[PBEsol] NiPtFe2 [Pmmm], (110) surface plane, slab thickness = 8.5 Å: magnetic moment per atom = 1.66 μB per atom
[LDA] AlInN2 [I-42d], (110) surface plane, slab thickness = 8.2 Å: average nearest-neighbor distance = 1.900 Å, separation of the film's two opposite outermost atomic planes = 6.912 Å, separation of the closest pair of atoms = 1.786 Å
[HSE06@PBE] wurtzite GaP, (10-10) surface plane, slab thickness = 13.4 Å: calculated energy gap = 2.07 eV [experiment: GaP (P63mc): band gap 2.19 eV (nanostructure, film, 10 K, photoluminescence excitation)]
[PBE+D3(BJ)] CuAuNa4P2 [C2/m], neutral Au on the P site, 32-atom supercell, referenced to the pure elements (remark: doubtful: it includes the strain energy of another functional's geometry): E_form = 1.79 eV